{"formula": "AlBr2N2Nb", "sg": "Pm, No. 6", "xc": "PBE+D3(BJ)", "CBM effective mass [m₀]": 0.73}
{"formula": "Ag3Sn (100) surface", "sg": "Pmmn, No. 59", "case": "4.8 Å thick", "xc": "PBE", "remark": "doubtful: it includes the strain energy of another functional's geometry", "surface energy σ [J/m2]": 0.5}
{"formula": "NiPd (11-20) surface", "sg": "R-3m, No. 166", "case": "5.4 Å thick", "xc": "PBE", "computed bandgap [eV]": 0.0}
{"formula": "MgZn4O5", "sg": "Cm", "case": "neutral Zn vacancy (site 3 of 4), 30-atom cell, from the pure elements", "xc": "PBE", "E_f [eV]": 5.4}
{"formula": "ordered Mg2Si0.5Ge0.5 (101) surface", "sg": "P4/mmm, No. 123", "case": "10.9 Å thick", "xc": "PBE", "CBM depth below vacuum [eV]": 2.9}
{"formula": "SiC", "case": "sheet", "xc": "PBE", "computed bandgap [eV]": 2.5}
{"formula": "Al2PAs", "sg": "R3m", "case": "neutral P-on-As antisite, 64-atom cell", "xc": "PBE", "average outward displacement of the defect's nearest neighbors [Å]": -0.065, "maximum atomic displacement in the host lattice [Å]": 0.065}
{"formula": "ordered In0.5Ga0.5As (11-20) surface", "sg": "P3m1, No. 156", "case": "10.5 Å thick", "xc": "r2SCAN+D4", "VBM depth below vacuum [eV]": 5.2}
{"formula": "Ag2Ga", "sg": "P-62m, No. 189", "xc": "PBE", "ΔEf [eV/atom]": -0.1}
{"formula": "L12 TiNi3", "sg": "Pm-3m", "case": "(111) surface, 6.2 Å film", "xc": "LDA", "remark": "doubtful: it includes the strain energy of another functional's geometry", "surface energy σ [J/m2]": 2.6}
{"formula": "Ag2In3", "sg": "P-3m1, No. 164", "xc": "PET-OMat-S (machine-learned potential)", "polycrystalline shear modulus in the Voigt-Reuss-Hill approximation [GPa]": 5.61, "E_VRH [GPa]": 16.26, "elastic stiffness c11 [GPa]": 58.86, "elastic stiffness c12 [GPa]": 51.00, "elastic stiffness c13 [GPa]": 42.67, "elastic stiffness c33 [GPa]": 84.59}
{"formula": "Ca4AsSbO", "sg": "I4mm", "case": "(100) surface, 9.1 Å film", "xc": "PBEsol", "CBM depth below vacuum [eV]": 2.4}
{"formula": "ordered Cd0.6Hg0.4S0.6Se0.4 (11-20) surface", "sg": "R3m, No. 160", "case": "8.6 Å thick", "xc": "PBE", "surface energy σ [J/m2]": 0.2}
{"formula": "rhombohedral FLaO (0001) surface", "sg": "R-3m, No. 166", "case": "20.1 Å thick", "xc": "PBEsol+D3(BJ)", "VBM depth below vacuum [eV]": 5.6}
{"formula": "Cr3S4-type Fe3Se4", "xc": "PBE", "shortest interatomic distance [Å]": 2.363}
{"formula": "SrCa3Mg8", "sg": "P3m1", "case": "Na substituting for Ca (next to 1 Ca, 12 Mg and 3 Sr), 1 in 9", "xc": "PBE", "DOS near EF (about ±0.4 eV) [states/eV per atom]": 0.680}
{"formula": "AgCu (11-20) surface", "sg": "R-3m, No. 166", "case": "8.3 Å thick", "xc": "PET-OMAD-S (machine-learned potential)", "surface energy σ [J/m2]": 1.3}
{"formula": "α-MoSi2", "sg": "I4/mmm", "case": "(001) surface, 11.7 Å film", "xc": "PBEsol", "DOS near EF (about ±0.2 eV) [states/eV per atom]": 0.339}
{"formula": "galena (PbS)", "sg": "Fm-3m, No. 225", "case": "arsenic substitutional on sulfur, 1 out of 16", "xc": "PBEsol", "ΔE_sub [eV]": 1.6}
{"formula": "BaAgBi", "sg": "P63/mmc", "xc": "SevenNet-l3i5+D3(BJ) (machine-learned potential)", "cell volume per atom [Å3/atom]": 32, "experiment": "volume = 32.17 Å³/atom (293 K, diffraction)"}
{"formula": "CdZn2O3", "sg": "P3m1", "case": "Ga substituting for Cd, 1 in 4", "xc": "PBE+D3", "remark": "doubtful: it includes the strain energy of another functional's geometry", "ΔE_sub [eV]": -2.0}
{"formula": "S2W", "sg": "P6_3/mmc, No. 194", "case": "two-dimensional structure, 3-layer", "xc": "PBE+D3(BJ)", "VBM depth below vacuum [eV]": 5.1, "experiment": "S2W (R3m): ionisation energy = 5.74 eV (film, 1 layer)"}
{"formula": "CaP2Pd2", "sg": "I4/mmm, No. 139", "xc": "PBE", "DOS near EF (about ±0.2 eV) [states/eV per atom]": 0.351}
{"formula": "ordered Sn0.5Ge0.5O2", "sg": "I4_1md, No. 109", "xc": "LDA", "remark": "doubtful: it includes the strain energy of another functional's geometry", "ΔEf [eV/atom]": -2.0}
{"formula": "MoSe4Ta", "sg": "Pmmn, No. 59", "xc": "PBE+D3(BJ)", "remark": "doubtful", "DOS near EF (about ±0.4 eV) [states/eV per atom]": 0.481}
{"formula": "O1-NiO2", "sg": "P-3m1", "case": "sheet, 4 layers", "xc": "r²SCAN", "remark": "doubtful", "hole conductivity effective mass (directional harmonic mean) [m₀]": 2.937}
{"formula": "TiSi2", "case": "(001) film, about 11 Å thick, with Hf for the outermost Ti", "xc": "PBEsol", "mean nearest-neighbor separation [Å]": 2.551, "thickness excluding van der Waals radii [Å]": 8.838, "distance from a substituted site to the nearest host atom in the film [Å]": 2.681}
{"formula": "O2Si (010) surface", "sg": "Pna2_1, No. 33", "case": "14.1 Å thick", "xc": "PBEsol", "VBM depth below vacuum [eV]": 8.0, "experiment": "O2Si (amorphous): ionisation energy = 9.4 eV"}
{"formula": "ordered In0.5Al0.5As0.5Sb0.5", "sg": "R3m, No. 160", "case": "neutral aluminum antisite on the antimony site, periodic cell with 28 atoms", "xc": "PBE", "total spin moment per cell [μB]": 0.000, "largest local spin magnetic moment μ_spin [μB]": 0.000}
{"formula": "CaHfSi2", "sg": "Amm2, No. 38", "xc": "LDA", "aggregate shear-wave velocity VS [km/s]": 3.377, "Debye temperature (elastic) [K]": 420.1}
{"formula": "AlBr2Cl4Sc", "sg": "P-1, No. 2", "xc": "PBE", "average bond length from Br to its 2 closest atoms [Å]": 2.586}
{"formula": "GeO3Ti", "sg": "R-3, No. 148", "xc": "WC", "remark": "doubtful: it includes the strain energy of another functional's geometry", "ΔEf [eV/atom]": -2.3}